Calculated properties

crystal	space group	method	remark	formation energy [eV per atom]	lab value
NaCl-type InTe	-	LDA	-	-0.3	InTe (I4/mcm): formation enthalpy -17.2 kcal/mol (298 K)
CaCu5-type YCu5	-	PBEsol	-	-0.2	-
MoRu2Al	Fm-3m	PBEsol	-	-0.3	-
Heusler TiFe2Sn	-	MACE-MPA-0 (machine-learned potential)	-	-0.2	-
CaTl3	Pm-3m	LDA	-	-0.3	-
Li4I3Br	Pm-3m	vdW-DF	doubtful: it includes the strain energy of another functional's geometry	-1.5	-
Cu3Rh	Pm-3m	rSCAN	doubtful: it includes the strain energy of another functional's geometry	0.0	-
ScInN2	P3m1	MS2	doubtful: it includes the strain energy of another functional's geometry	-0.8	-
RuCoSi	F-43m	vdW-DF-cx	-	0.0	-
CsK3I4	Pm-3m	PBE	-	-1.6	-
ilmenite-type ZnSiO3	R-3	PBE	doubtful: it includes the strain energy of another functional's geometry	-2.1	ZnSiO3 (phase not stated): formation enthalpy -1260 kJ/mol (298 K)
NbTiN2	R3m	PET-MAD-S 1.6 (machine-learned potential)	-	-1.3	-
zircon-type ZrSiO4	-	r2SCAN	doubtful: it includes the strain energy of another functional's geometry	-3.5	formation enthalpy -2024 kJ/mol, or -3.496 eV/atom (298 K, NIST-JANAF thermochemical tables)
V3NbN4	P4/mmm	r2SCAN+D3(BJ)-ATM	-	-1.1	-
Ta3HfC4	Pm-3m	r2SCAN	-	-0.9	-
MgGeN2	R3m	PBEsol	-	-0.5	-